Calculations on antiperovskite La₃AlN (Pm3̄m, no. 221) with r²SCAN yield a net magnetic moment μ of 0.00 μB/atom.
With HSE06, we obtain for CsCO2N4 (P-1) a calculated smallest direct gap of 2.69 eV.
With r²SCAN, we obtain for CuAu-type NiPt an enthalpy of formation of -0.13 eV atom⁻¹. Measurements on Pt0.5Ni0.5 (alloy, Fm-3m) find a formation enthalpy of -9.264 kJ/mol (298 K, solid solution, from solid Pt and Ni).
With HSE06, we obtain for CsBeAsO4 (Pna21) a calculated smallest direct gap of 6.16 eV.
Calculations on Fe3Rh4Al (P4/mmm) with r²SCAN yield a B_0 of 215 GPa.
Calculations on the Mn-Cu-Ga compound Mn₅CuGa₄ (P4/mmm, no. 123) with r²SCAN yield an enthalpy of formation of -0.18 eV atom⁻¹.
With r2SCAN+U, we obtain for FeTiTaO6 (P42nm) an enthalpy of formation of -2.81 eV atom⁻¹.
Calculations on CsSbO₃ (R3̄, no. 148) with AFQMC on cohesion (against r2SCAN+rVV10) yield an AFQMC correction to E_coh of -0.15 eV atom⁻¹.
Calculations on the (11-20) surface of K2LiRuH6 (P-3m1) with r²SCAN yield a surface energy σ of 0.35 J/m^2.
With r²SCAN, we obtain for the (101̄7) surface plane of Mn-Co compound Mn₅Co₂ (R3̄m, no. 166) a surface energy σ of 2.04 J/m^2.
Calculations on Fe2Ni (Cmcm) with r²SCAN yield a largest atomic magnetic moment of 3.05 μ_B, a μ_0M of 2.20 T, an unsigned degree of spin polarisation at E_F of 34 % and an E(lowest non-FM order) − E(FM) of 97 meV per magnetic atom.
With r2SCAN+rVV10, we obtain for barium phosphide (Ba₃P₁₄) (P2₁/c, no. 14) a rigidity modulus of 15 GPa and an elastic modulus of 38 GPa.
Calculations on the Ti-Sn compound Ti₅Sn₃ (P6₃/mcm, no. 193) with r²SCAN yield an enthalpy of formation of -0.39 eV atom⁻¹.
Calculations on scandium vanadium oxide (Sc₄V₂O₉) (P3̄c1, no. 165) with HSE06 yield a calculated bandgap energy of 2.92 eV.
With HSE06, we obtain for NaCl-type SrSe a calculated smallest direct gap of 3.74 eV. As measured, it has a smallest direct gap of 4.47 eV (single crystal, optical spectra).
With r2SCAN+rVV10, we obtain for RbNa(OH)₂ (I4/mcm, no. 140) an enthalpy of formation of -1.45 eV atom⁻¹.